DFT results

Calculations on Y3InN (yttrium indium nitride) [Pm-3m, #221] with LDA (VWN) yield a density of states N(E) averaged over approximately EF ± 0.2 eV of 0.377 states/eV per atom.
With DFT-HSE06, we obtain for SnGe4C [I-4m2, #119] (under biaxial strain of +1.5% in the (001) plane, other dimensions fixed) a computed bandgap energy of 0.00 eV.
With DFT-r2SCAN, we obtain for WAlSe3S [Amm2, #38] an enthalpy of formation of -0.48 eV/atom.
With DFT-PBEsol, we obtain for Y2LuInO (yttrium lutetium indium oxide) [P4/mmm, #123] (under an applied pressure of 15 GPa) a volume of 18.1 A^3/atom.
Calculations on CdCo3O4 (cadmium cobalt oxide) [R3m, #160] with DFT-HSE06 (remark: not the ground state; doubtful) yield a computed bandgap energy of 0.92 eV.
With DFT-HSE06, we obtain for BaCuSiGe2 [I4mm, #107] (remark: doubtful: it includes the strain energy of another functional's geometry) an enthalpy of formation of -0.32 eV/atom.
With MS0, we obtain for CuAg2SnTe4 (copper silver tin telluride) [I-42m, #121] a density of states N(E) averaged over approximately EF ± 0.2 eV of 0.468 states/eV per atom.
With DFT-r2SCAN, we obtain for CaAl2O4 (calcium aluminum oxide) [P21/m, #11] (under biaxial strain of +1.6% in the (001) plane, other dimensions fixed) a computed lowest direct band-gap energy E_dir of 5.767 eV.
With DFT (LDA), we obtain for the In-Cu-Sn compound In2CuSn [Pm, #6] (remark: doubtful: it includes the strain energy of another functional's geometry) an enthalpy of formation of 0.06 eV/atom.
Calculations on β-GaS [P63/mmc, #194] with HSE06+D3 yield a volume of 22.0 A^3/atom. As measured, it has a volume of 21.57 Å³/atom (diffraction).
Calculations on LiBSe2 [I-42d] with BLYP yield a wavenumber of the lowest-lying optical phonon at the Brillouin zone centre (negative if imaginary) of 94.29 cm^-1, a mean clamped-ion dielectric constant of 5.971, a direction-averaged n(0) of 2.444 and a ne − no of 0.053.
Calculations on TiZr3 [Pmm2] with DFT-PBEsol (remark: doubtful) yield a mean magnitude of the group velocity on the Fermi surface of 2.486 10⁵ m/s.
Calculations on the Pt-Pd-Al compound PtPd2Al [I4/mcm, #140] with MACE-MPA-0 (machine-learned potential) yield a volume of 15.1 A^3/atom.
With DFT-r2SCAN, we obtain for β-TaNO [P21/c] (remark: doubtful: two programs disagree under PBEsol) an enthalpy of formation of -2.18 eV/atom.
With PBEsol+SOC, we obtain for the Hf-Cu-Zn compound HfCu4Zn [F-43m, #216] a volume of 13.2 A^3/atom.
Calculations on ZnInAsTe [R3m, #160] with DFT-HSE06 yield a computed lowest direct band-gap energy E_dir of 0.936 eV.